{"compound": "orthorhombic HfNbSi4", "space_group": "No. 38", "method": "DFT (PBEsol)", "formation energy from the elements [eV per atom]": -0.6}
{"compound": "tetragonal Hf2ZrTiO8", "space_group": "No. 111", "system": "(001) biaxial strain, ε = +1.5%", "method": "DFT (PBEsol)", "strain component in the direction normal to (001) [%]": -1.015}
{"compound": "löllingite (FeAs2)", "method": "GW (G₀W₀@PBE)", "calculated smallest direct gap [eV]": 0.669}
{"compound": "HfVO4", "space_group": "Pc", "system": "spins ferromagnetic", "method": "RPBE", "net spin moment [Bohr magnetons per atom]": 0.2}
{"compound": "HgZn2STe2", "space_group": "P3m1", "method": "r2SCAN meta-GGA", "G_VRH [GPa]": 19.30, "E_VRH [GPa]": 51.26, "single-crystal elastic constant C11 [GPa]": 73.62, "single-crystal elastic constant C12 [GPa]": 35.23, "single-crystal elastic constant C13 [GPa]": 32.96, "single-crystal elastic constant C33 [GPa]": 101.7}
{"compound": "Ag", "space_group": "Fm-3m", "method": "DFT (PBEsol)", "volume [Å^3/atom]": 17, "measured": "volume = 16.87 Å³/atom (diffraction)"}
{"compound": "Bi2Se2Te", "system": "2D sheet", "method": "HSE06 hybrid DFT", "calculated bandgap energy [eV]": 1.7}
{"compound": "orthorhombic Mo3ReS8", "space_group": "No. 44", "system": "at 3 gigapascals", "method": "GFN1-xTB (tight binding)", "remark": "doubtful: it relaxed to a cell whose proportions differ from the given one's by over 8%", "volume [Å^3/atom]": 17}
{"compound": "orthorhombic CoCu2Al", "space_group": "No. 65", "method": "SevenNet-l3i5 (machine-learned potential)", "G_VRH [GPa]": 54.41, "E_VRH [GPa]": 146.8, "Poisson's ratio from the Hill-averaged bulk and shear moduli": 0.349, "speed of sound (longitudinal, polycrystalline) [km s⁻¹]": 5.699, "aggregate shear-wave velocity V_S [km s⁻¹]": 2.744, "elastic Debye temperature θ_D [K]": 398.5}
{"compound": "hexagonal SbB3N4", "space_group": "No. 187", "method": "vdW-DF", "remark": "doubtful: it includes the strain energy of another functional's geometry", "formation energy from the elements [eV per atom]": 1.1}
{"compound": "monoclinic NiCu", "space_group": "No. 12", "system": "uniaxial strain ε = -2.4% along [010]", "method": "CHGNet 0.3.0 (machine-learned potential)", "strain energy [meV atom⁻¹]": 3.368, "σ_uniaxial (tensile > 0) [GPa]": -4.032}
{"compound": "10H-SiC", "space_group": "No. 156", "method": "DFT-LDA", "a [angstrom]": 3.059, "c-axis length [angstrom]": 25.02, "mass per unit volume [g/cc]": 3.284, "average nearest-neighbor distance [angstrom]": 1.873, "measured": "a = 3.08, c = 25.18 Å (10H); SiC (2H wurtzite, P63mc): density = 3.2 g/cm³ (single crystal, X-ray density, X-ray diffraction)"}